DFT results

AlLu3O6 (R-3, rhombohedral); DFT (PBEsol); volume 12.3 A^3/atom
PbSr2O4 (Pbam, orthorhombic); r2SCAN+rVV10; volume 15.5 A^3/atom; vs experiment: volume = 15.47 Å³/atom (diffraction)
CoNd3Ge2 (Pnma, orthorhombic); r2SCAN meta-GGA; volume 24.6 A^3/atom
CrTeCl (P3m1, trigonal); r2SCAN+rVV10; volume 24.7 A^3/atom
Pd4Ni (I4/mmm, tetragonal); r2SCAN meta-GGA; volume 14.2 A^3/atom
VZn2O4 (Imma, orthorhombic); r2SCAN meta-GGA; volume 10.5 A^3/atom
Sr4CuMn2O9 (P1); r2SCAN+U+rVV10; volume 12.8 A^3/atom
PtTaSi (Pnma, orthorhombic); r2SCAN meta-GGA; volume 15.1 A^3/atom
Ga3Pt8Nd3 (C2/m, monoclinic); r2SCAN meta-GGA; volume 19.0 A^3/atom
SrS2C2N2 (C2/c, monoclinic); r2SCAN+rVV10; volume 18.6 A^3/atom; vs experiment: volume = 19.12 Å³/atom (diffraction)
LuFe4Al8 (I4/mmm); r2SCAN meta-GGA; volume 14.4 A^3/atom; vs experiment: volume = 14.77 Å³/atom (diffraction)
Nb4FeP (P4/mcc); r2SCAN meta-GGA; volume 15.8 A^3/atom
ZrAg3F7 (Cm, monoclinic); r2SCAN meta-GGA; volume 14.5 A^3/atom
InMn4Ti5 (P4/mmm, tetragonal); r2SCAN meta-GGA; volume 14.7 A^3/atom
Al8NiHf2 (P4/mmm, tetragonal); r2SCAN meta-GGA; volume 16.2 A^3/atom
HfVSi (I4/mmm), no spin; r2SCAN meta-GGA; volume 15.9 A^3/atom
Na4SiO4 (P-1, triclinic); r2SCAN meta-GGA; volume 12.6 A^3/atom; vs experiment: volume = 12.71 Å³/atom (diffraction)
RuNiSc (Imma, orthorhombic); r2SCAN meta-GGA; volume 14.8 A^3/atom
C15 Cr2Hf, spin-paired calculation; r2SCAN meta-GGA; volume 14.6 A^3/atom
BaMg6Hg4 (P-6m2); r2SCAN meta-GGA; volume 23.8 A^3/atom
Ti2GeO6 (Ibam, orthorhombic); r2SCAN+U; volume 17.5 A^3/atom
Cr3Cu2SbS8 (R-3m, rhombohedral); r2SCAN meta-GGA; volume 18.0 A^3/atom
CaY2BeO5 (Pna21); r2SCAN meta-GGA; volume 11.2 A^3/atom
MnLiPO4 (Cc, monoclinic); r2SCAN+U; volume 12.6 A^3/atom; vs experiment: MnLiPO4 (Pnma): volume = 10.81 Å³/atom (diffraction)